[PET-OMat-S+D3(BJ) (machine-learned potential)] Bi2Te3 (R-3m): polycrystalline shear modulus in the Voigt-Reuss-Hill approximation = 17.72 GPa, Hill Young's modulus E_H = 46.50 GPa, elastic stiffness c11 = 66.79 GPa, elastic stiffness c12 = 24.52 GPa, elastic stiffness c13 = 33.79 GPa, elastic stiffness c33 = 54.11 GPa; vs experiment: shear modulus = 18 GPa (polycrystal, 300 K, resonant ultrasound), Young's modulus = 32.4 GPa (single crystal, bulk, nanoindentation), C11 = 68.5 GPa (280 K, ultrasound), C12 = 21.8 GPa (280 K, ultrasound), C13 = 27.04 GPa (single crystal, 300 K, sound velocity), C33 = 47.68 GPa (single crystal, 300 K, sound velocity)
[r2SCAN+rVV10] NbWS4 (P-6m2) (remark: doubtful: it includes the strain energy of another functional's geometry): E_form = -1.07 eV per atom